First-principles data

When Sm4MgCu in F-43m is calculated with PBEsol, the f-electron excitation energy to the unoccupied bands in the Hubbard-I approximation is 5.3 eV. We ran r2SCAN on LiFeF4 in P2/c and found that its ρ is 3.25 g/cm³, its energy relative to competing phases is 31 meV/atom and its E_coh is 4.40 eV per atom. When Cs2CdCl4 in Cmcm is calculated with PBE, the E_f is -1.67 eV per atom. In the lab, Cs2CdCl4 (I4/mmm) shows a formation enthalpy of -1326 kJ/mol (powder, 298.1 K, solution calorimetry). We ran HSEsol on LiBaYAs2 in I-4m2 and found that its magnetic moment per atom is 0.00 Bohr magnetons per atom. We ran r²SCAN+U on Ca2LaMn2O7 in I4mm (remark: the magnetic order is undecided) and found that its magnetic moment per atom is 0.58 Bohr magnetons per atom. When FeNbVO6 in P4_2nm is calculated with r²SCAN+U, the E_f is -2.44 eV per atom. We ran PBE on Ce2Co3Si in P6_3/mmc and found that its E_f is -0.49 eV per atom. We ran r2SCAN on LuMn5Sb6 in R-3 and found that its average volume per atom is 23.3 Å³/atom. We ran r²SCAN+rVV10 on Sr2Pb(PO4)2 in R-3m and found that its average volume per atom is 12.8 Å³/atom. We ran r2SCAN on HfCo2B2 in Fddd and found that its magnetic moment per atom is 0.00 Bohr magnetons per atom. We ran r2SCAN on Tl4Cu2Fe4O9 in P-1 and found that its magnetic moment per atom is 0.00 Bohr magnetons per atom. When KCrAs2S7 in C2 is calculated with r2SCAN, the E_f is -0.51 eV per atom. We ran r2SCAN on Mn3PtGe in P213 and found that its E_f is -0.35 eV per atom. We ran r²SCAN+rVV10 on KRu2Sb2 in I4/mmm and found that its average volume per atom is 24.1 Å³/atom. When CsSn2I6 in Fd-3m is calculated with r²SCAN+rVV10, the E_f is -0.63 eV per atom. We ran r2SCAN on KCr5Te8 in C2/m and found that its E_f is -0.57 eV per atom. We ran r2SCAN on CoNi14In7 in Amm2 and found that its average volume per atom is 13.9 Å³/atom. When KLaFeO3Br in P4/nmm is calculated with r²SCAN+U+rVV10, the E_f is -2.38 eV per atom. When CuCdFe4O8 in Cm is calculated with r²SCAN+U, the ρ is 5.56 g/cm³ and the energy relative to competing phases is 60 meV/atom. When Cu2O in Fd-3m is calculated with r2SCAN, the calculated band gap is 1.28 eV. In the lab, Cu2O (Pn-3m) shows a band gap of 2.17 eV. We ran r2SCAN on Bi2Si2O7 in P-1 and found that its average volume per atom is 13.5 Å³/atom. We ran r2SCAN on CdGa2Te2Se2 in C2 and found that its magnetic moment per atom is 0.00 Bohr magnetons per atom. When NaTaO3 in Cmcm is calculated with r²SCAN+rVV10, the E_f is -2.85 eV per atom. As measured, NaTaO3 (orthorhombic perovskite, Pnma) has a formation enthalpy of -1378 kJ/mol (powder, 298 K, oxide melt solution calorimetry with thermochemical cycle). When Mo2ReSi6 in I4/mmm is calculated with r2SCAN, the ρ is 7.62 g/cm³, the energy relative to competing phases is 58 meV/atom, the E_coh is 5.59 eV per atom and the electronic DOS g(EF) is 0.25 per eV per atom.